Computed values

[PBEsol] Sc4Pd2NiZn (R-3m): lowest zone-center optical phonon frequency (negative if imaginary) = 63.96 cm-1
[PBEsol] LaCr2Si2C (No. 123): lattice parameter a = 3.968 angstrom, c-axis lattice parameter = 5.384 angstrom, mass density = 6.092 g/cm^3, ⟨d_NN⟩ = 2.252 angstrom, mean separation ⟨d⟩ between silicon and its 14 closest neighbors = 2.859 angstrom [experimental value: a = 4.063, c = 5.43 Å (polycrystal, powder XRD)]
[HSE06] NaRhS2 (No. 166), neutral Rh on the S site (Rh(S)), 28-atom supercell: computed energy of the lowest unoccupied state relative to the highest occupied state = 1.720 eV, net spin magnetic moment per cell = 1 Bohr magnetons, highest spin magnetic moment among all atomic sites = 0.896 Bohr magnetons
[HSE12s] Pt3Al (Pm-3m): DOS within ~0.4 eV of E_F = 0.498 states/eV per atom